Calculated properties

Calculations on a two-dimensional (2D) nanosheet of WZrS<sub>4</sub> (+1% in-plane uniaxial strain perpendicular to the shortest lattice vector) with r²SCAN yield a work function of 6.23 eV.

With PBEsol, we obtain for ScCdInO4 (space group R3m) (+2.4% biaxial strain in the (0001) plane) a strain normal to the (0001) plane of -2.029 %.

Calculations on SrCa<sub>2</sub>F<sub>6</sub> (space group I4/mmm, tetragonal) with PBE yield a lattice constant a of 3.973 Å, a lattice constant c of 16.95 Å, a density of 3.497 g/cm³, a mean distance to the nearest neighbour of 2.420 Å, a shortest distance from F to its first shell of neighbours of 2.409 Å and a longest distance from F to its first shell of neighbours of 3.011 Å.

With PBE, we obtain for InBPSb (space group Pmm2) a density of 5.249 g/cm³, a mean distance to the nearest neighbour of 2.223 Å, a lattice constant a of 3.264 Å, a lattice constant b of 4.020 Å, a lattice constant c of 6.711 Å and a mean distance from the B site to its 4 nearest neighbours of 2.168 Å.

With MACE-MPA-0 (machine-learned potential), we obtain for Fe9PtPd2 (space group P4/mmm) a volume of 13.0 Å³ per atom.

With SevenNet-l3i5 (machine-learned potential), we obtain for Si<sub>3</sub>CO<sub>8</sub> (space group Cmmm, orthorhombic) (remark: doubtful: it relaxed to a cell whose proportions differ from the given one's by over 8%) a lowest optical phonon at the zone centre (negative if imaginary) of -403.6 cm⁻¹.

Calculations on Pb<sub>3</sub>C<sub>2</sub>Ge (space group P3m1, trigonal) with PET-OMat-S (machine-learned potential) yield a bulk modulus of 53 GPa.

Calculations on PtAu (space group Pm-3m) with PBE yield a bulk modulus of 184 GPa.

With PBEsol, we obtain for Mg<sub>4</sub>MoN<sub>4</sub> (space group P-43m, cubic) a density of 3.674 g/cm³, a mean distance to the nearest neighbour of 2.079 Å, a lattice constant a of 4.829 Å and a mean distance from the Mo site to its 4 nearest neighbours of 2.054 Å.

With PBE, we obtain for In<sub>2</sub>AlSbAs<sub>2</sub> (space group I-4m2, tetragonal) ((001) biaxial strain, ε = -3%) a strain normal to the (001) plane of 3.108 %.

Calculations on HfW<sub>4</sub>C<sub>5</sub> (space group R-3m, rhombohedral) with PBEsol yield a volume of 10.6 Å³ per atom.

With PBE, we obtain for RbLiTa<sub>2</sub>O<sub>6</sub> (space group R32, rhombohedral) a calculated smallest direct gap of 2.388 eV.

With PBEsol, we obtain for double perovskite barium zinc tungstate (uniaxial strain ε = -1.2% along [110]) a volume of 13.2 Å³ per atom. Experimentally, unstrained Ba2ZnWO6 (Fm-3m) has a volume of 13.37 Å³/atom (diffraction).

Calculations on HfGeO4 (space group P-4m2) (at 5 GPa) with HSE06@PBE yield a calculated band gap of 2.72 eV.

Calculations on Li<sub>2</sub>PdAl (space group F-43m, cubic) with PBE yield a volume of 14.2 Å³ per atom. Experiment gives it a volume of 13.72 Å³/atom (diffraction).

With rev-vdW-DF2, we obtain for Mg<sub>3</sub>Ag<sub>2</sub>Se<sub>4</sub> (space group P-43m, cubic) a calculated smallest direct gap of 0.769 eV.

With PBE, we obtain for TiNbVN3 (space group Imm2) (+1.5% uniaxial strain along [100]) a lattice constant a of 3.050 Å, a lattice constant b of 4.280 Å, a lattice constant c of 9.049 Å, a density of 6.572 g/cm³, a mean distance to the nearest neighbour of 2.108 Å and a shortest distance from Nb to its first shell of neighbours of 2.141 Å.

Calculations on AlBN2 (space group R3m) (+1% uniaxial strain along [0001]) with PBEsol yield a lattice constant a of 2.842 Å, a lattice constant c of 14.15 Å, a density of 3.310 g/cm³, a mean distance to the nearest neighbour of 1.647 Å, a shortest distance from Al to its first shell of neighbours of 1.808 Å and a longest distance from Al to its first shell of neighbours of 1.897 Å.

Calculations on VNbC<sub>2</sub> (space group P-6m2, hexagonal) with PBEsol yield a density of states within about 0.2 eV of the Fermi level of 0.488 states/eV per atom and a mean Fermi velocity of 4.354 10⁵ m/s.

With PBE, we obtain for SnGeSe<sub>2</sub> (space group R-3m, rhombohedral) an energy of formation of -0.31 eV per atom.

With PBEsol, we obtain for CaZn<sub>2</sub>NSb (space group Pmmm, orthorhombic) a density of states within about 0.2 eV of the Fermi level of 0.284 states/eV per atom.

Calculations on CoNi2CuAl4 (space group Pmmm) (+1.5% uniaxial strain along [001]) with PBEsol yield a longest distance from Co to its first shell of neighbours of 2.476 Å.

Calculations on InSc<sub>3</sub>O<sub>6</sub> (space group Cm, monoclinic) ((010) biaxial strain, ε = +3.6%) with r2SCAN0 yield a calculated band gap of 5.82 eV.

Calculations on a two-dimensional (2D) nanosheet of zinc thioaluminate with MS2 yield a density of states within about 0.2 eV of the Fermi level of 0.168 states/eV per atom.